Computed values

We ran GGA-PBEsol on SrAuCuSi2 (I-4m2, No. 119) (+1.6% uniaxial strain parallel to [001]) and found that its lowest q = 0 optical phonon frequency ν_opt (minus sign if imaginary) is 77.06 1/cm.
When RhIn2 (Fm-3m, No. 225) is calculated with HSE, the lowest q = 0 optical phonon frequency ν_opt (minus sign if imaginary) is 143.3 1/cm.
We ran PET-MAD-S 1.6 (machine-learned potential) on NaLiSe (P42/mmc) (remark: without LO-TO splitting) and found that its ω_max(Γ) is 332 1/cm.
When C40 titanium disilicide is calculated with r²SCAN, the mass density is 4.119 g cm⁻³, the mean nearest-neighbour distance is 2.563 Å, the lattice parameter along the a axis is 4.707 Å, the lattice constant c is 6.557 Å and the avg. NN distance at the Ti site (10 neighbors) is 2.665 Å. As measured, TiSi2 (Fddd) has a density of 4.043 g/cm³. As measured, TiSi2 (P6422) has a = 4.69, c = 6.49 Å (film, Bragg-Brentano X-ray diffraction).